DFT results

Crystal & Space group & Case & Theory & Remark & Result & measured \\
\hline
Hg$_2$AlIn$_3$Se$_8$ & C2 & - & PBE+D3 & doubtful: it includes the strain energy of another functional's geometry & formation energy per atom -0.53 eV per atom & - \\
TaSe$_2$ & P6$_3$/mmc & two-dimensional (2D) nanosheet, 5 monolayers & LDA & - & cleavage energy E$_{cl}$ 0.25 J m-2 & - \\
YGaScInN$_4$ & Pmm2 & - & SevenNet-0 (machine-learned potential) & - & V/N 12.4 Å³/atom & - \\
WZ GaAs & - & Fe incorporated on the Ga sublattice, 5.56% Fe substitution & PBEsol & - & total magnetization of the cell 3.002 μ_B; highest spin moment of any atom 2.536 μ_B & - \\
WMoS$_2$Se$_2$ & Pm & neutral antisite S on the Se sublattice (site 4 of 4), calculated in a cell of 24 atoms & LDA & - & computed maximum gap around the Fermi energy 0.776 eV; computed gap between the highest occupied and lowest unoccupied levels 0.776 eV & WMoS2Se2 (alloy, P63/mmc): optical gap = 1.74 eV (nanostructure, UV-Vis absorbance) \\
wurtzite ZnS (10$\bar{1}$0) & - & 9.8 Å thick film & PBE & - & valence band maximum below the vacuum level 5.99 eV & ZnS (phase not stated): ionisation energy = 7.5 eV (photothreshold) \\
WMn$_2$Sn & Fm$\bar{3}$m & - & r²SCAN & doubtful & near-Fermi-level density of states (DOS, window half-width ≈ 0.2 eV) 0.201 states/eV per atom & - \\
ordered Cs$_{0.5}$Rb$_{0.5}$I & - & film with its surfaces parallel to the (11$\bar{2}$0) planes, thickness ≈ 11 Å, indexed as {110} in the underlying cubic cell & HSE06 & - & computed band gap 4.36 eV & - \\
VN & P63/mmc & Al substituting for V, 1 in 18 & MACE-MPA-0 (machine-learned potential) & - & ΔE$_{sub}$ 0.02 eV & - \\
LiBiCl$_2$Br$_2$ & Cmmm & two-dimensional (2D) nanosheet, 5 monolayers & r2SCAN+rVV10 & - & CBM depth below vacuum 4.02 eV & - \\
ScN & - & (001) film, about 9 Å thick, with Al for the outermost Sc & LDA & - & valence band maximum below the vacuum level 5.67 eV & - \\
beta-InSe & - & two-dimensional (2D) nanosheet, 2 monolayers & rev-vdW-DF2 & - & valence band maximum below the vacuum level 5.91 eV & - \\
TaMoTe$_2$Se$_2$ & - & two-dimensional (2D) nanosheet & PET-OMAD-S (machine-learned potential) & - & formation energy per atom -0.54 eV per atom & - \\
PtSn4-type IrSn$_4$ (110) & - & 5.6 Å thick film & PBE & - & near-Fermi-level density of states (DOS, window half-width ≈ 0.2 eV) 0.561 states/eV per atom & - \\
sulvanite (Cu$_3$VS$_4$) & - & - & PBEsol & - & formation energy per atom -0.63 eV per atom & - \\
HfZrS4 & P-3m1 & As substituting for S (next to 3 Hf), under +1.5% of biaxial strain in the (0001) plane, 1 in 16 & PBE & doubtful: it includes the strain energy of another functional's geometry & ΔE$_{sub}$ 2.78 eV & - \\
ZrN & P6$_3$/mmc & neutral N monovacancy, N-rich environment, 36 atoms per supercell & SevenNet-l3i5 (machine-learned potential) & - & E$_f$ 3.00 eV & - \\
ordered In0.5Ga0.5AlO3 & R3 & Zn-on-Ga substitution, 1 out of 4 & PET-OMat-S (machine-learned potential) & - & ΔE$_{sub}$ 1.91 eV & - \\
MnS$_2$ & P$\bar{1}$ & two-dimensional (2D) nanosheet, 2 monolayers & r2SCAN+D3(BJ) & - & valence band maximum below the vacuum level 5.89 eV & - \\
GaBP$_2$ & P$\bar{4}$m2 & - & PBEsol & - & mass density 3.824 g cm⁻³; average nearest-neighbor distance 2.103 Å; average distance d$_{avg}$ from B to the 4 nearest atoms 2.041 Å; average distance d$_{avg}$ from Ga to the 4 nearest atoms 2.290 Å & - \\
TaMoN$_2$ & P6$_3$/mmc & O incorporated on the N sublattice, 25% O substitution & PBE & - & near-Fermi-level density of states (DOS, window half-width ≈ 0.4 eV) 0.285 states/eV per atom & - \\
ordered Sn$_{0.5}$Si$_{0.5}$O$_2$ & P$\bar{4}$2$_1$m & neutral O monovacancy (3-fold site), 24-atom cell, μ$_i$ = μ$_i$(pure element) & MACE-MPA-0 (machine-learned potential) & - & E$_f$ 4.26 eV & - \\
SnGeSeS & Amm2 & - & PET-OMAD-S (machine-learned potential) & - & ω$_{max}$(Γ) of the simulation cell 240.9 cm⁻¹ & - \\
ordered Sn$_{0.25}$Si$_{0.75}$O$_2$ & Immm & - & MACE-MPA-0+D3(BJ) (machine-learned potential) & - & polycrystalline shear wave velocity 5.519 km s⁻¹; Debye temperature (elastic) 875.7 K & - \\
InSbSeTe$_2$ & R3m & two-dimensional (2D) nanosheet, 1 ML & PBE+D3(BJ) & - & computed band gap 0.53 eV & - \\
rhombohedral Sb & R$\bar{3}$m & neutral C interstitial defect, calculated in a cell of 32 atoms & r²SCAN & - & near-Fermi-level density of states (DOS, window half-width ≈ 0.4 eV) 0.266 states/eV per atom & - \\
CaCdCl4 & C2/m & - & HSE06@PBE & - & computed band gap 5.10 eV & - \\
TaMoSe4 & Cm & sheet, 2 layers & rVV10 & - & cleavage energy E$_{cl}$ 0.51 J m-2 & - \\
GaAl7 & Cmmm & Zn substituting for Ga, 1 in 4 & revPBE+D3(BJ) & doubtful: it includes the strain energy of another functional's geometry & ΔE$_{sub}$ 0.10 eV & - \\
rhombohedral B4C & R-3m & - & PBE & - & computed maximum gap around the Fermi energy 1.499 eV; computed gap between the highest occupied and lowest unoccupied levels 1.499 eV & band gap = 2.0 eV (icosahedral) \\
hexagonal BaCl$_2$ (10$\bar{1}$0) & - & 20.7 Å thick film & PBE0@PBE & - & computed minimum direct energy gap 6.722 eV & - \\
In$_3$PAs$_2$ (11$\bar{2}$0) & P3m1 & 6.4 Å thick film & PBEsol & - & valence band maximum below the vacuum level 5.01 eV & - \\